Calculated properties

TaNb2W2Mo, (100)-oriented film, about 10 Å thick (on the ordered crystal's own axes), with Co for the outermost Mo by DFT (r2SCAN) (remark: doubtful) => vacuum work function 3.66 eV
hexagonal FrPbCO3F in P-6m2, (11-20) slab, 13.5 Å film by DFT (PBEsol) => ionization potential 5.46 eV
cubic W3Mo5 in Im-3m, Mo-site Pb (Pb_Mo) (next to 8 Mo), 1 in 20 by DFT (r2SCAN) => D(E) averaged from about 0.4 eV below to about 0.4 eV above EF 0.491 states/eV per atom
MgCd5Te6 in Cm, (010) surface, 6.9 Å film by DFT (PBEsol) => ionization potential 5.41 eV
trigonal YTlGeBr6 in P312, neutral Br monovacancy (V_Br), 27-atom cell by DFT (r2SCAN) => net spin magnetic moment per cell 1 μB, maximum spin magnetic moment on a single atom 0.369 μB
tetragonal HfNb2Si2 in P4/mbm by DFT (PBEsol) => K0 190 GPa
Ir3Pt in P4/mmm, (110) surface, 9.6 Å film by DFT (LDA) => vacuum work function 5.91 eV
AlSb, Al-site Ag (Ag_Al), 1 in 27 by DFT (LDA) (remark: doubtful: the moment doesn't fit the electron count, so bands are partly filled on this k-mesh) => net spin magnetic moment per cell 0.682 μB, maximum spin magnetic moment on a single atom 0.084 μB
monoclinic CsHgFCl2 in P21/m, (010) slab, 4.5 Å film by MS-B86bl (remark: doubtful: the cells may differ in a second way, such as a distortion that only some of them made, so their differences needn't come from the stated change) => CBM depth below vacuum 2.52 eV
orthorhombic CaRhIn4 in Pmma by DFT (r2SCAN) => cell parameter a 8.688 Å, b-axis lattice constant 4.256 Å, lattice constant c 7.473 Å
hexagonal MgHf4InC2 in P-6m2, In-site Cd (Cd_In), 1 in 4 by DFT (r2SCAN) => D(E) averaged from about 0.4 eV below to about 0.4 eV above EF 0.464 states/eV per atom
tetragonal AcOBr in P4/nmm, (100) slab, 10.7 Å film by hybrid DFT (HSE06) => CBM depth below vacuum 1.39 eV
tetragonal Li2ClBr in P-4m2, Br-site Te (Te_Br), 1 in 8 by DD-PBE0 => calculated widest gap in the density of states around EF 3.233 eV, calculated electronic gap between occupied and empty levels 2.646 eV, net spin magnetic moment per cell 1 μB, maximum spin magnetic moment on a single atom 0.572 μB
cubic Cs2AgIrCl6 in Fm-3m by PET-OMat-S (machine-learned potential) (remark: without LO-TO splitting) => maximum zone-center phonon frequency (no LO-TO splitting) 300 cm^-1
monoclinic Zr2TiVTe8 in C2/m by DFT (LDA) => net magnetic moment μ 0.11 μB/atom
monoclinic HfWS4 in P21 by DFT (PBEsol) => cell parameter a 5.706 Å, b-axis lattice constant 6.242 Å, lattice constant c 5.880 Å, ρ_calc 7.860 g/cc, mean nearest-neighbour distance 2.445 Å, conventional unit-cell parameter β 98.18 degrees
tetragonal Co6Pd in I4/mmm by PET-OMat-S (machine-learned potential) => wavenumber of the lowest-lying optical phonon at the Brillouin zone centre (negative if imaginary) 90.58 cm^-1
KP in P212121, (100) surface, 9.0 Å film by PET-OMAD-S (machine-learned potential) => γ_surf 0.41 J/m²
trigonal W2S2SeTe in P3m1, Te-site Po (Po_Te) (site 1 of 2), 1 in 8 by rVV10 => substitution energy 0.71 eV
cubic Tl3TaS4 in I-43m, Tl-site Hg (Hg_Tl), 1 in 12 by PET-OMat-S (machine-learned potential) => substitution energy 1.12 eV
chalcopyrite CuInSe2 in I-42d by hybrid DFT (HSE06) => volume per atom 24.9 Å³/atom; vs experiment: volume = 24.30 Å³/atom (293 K, diffraction)
tetragonal Rh4Co in I4/m by DFT (PBEsol) => calculated electronic band gap 0.00 eV
Ba4In2Te3Se5 in P1 by DFT (PBEsol) => formation energy from the elements -1.25 eV/atom
V5CoPt4 in P4/mmm, (110) surface, 5.6 Å film by SevenNet-0 (machine-learned potential) => γ_surf 2.09 J/m²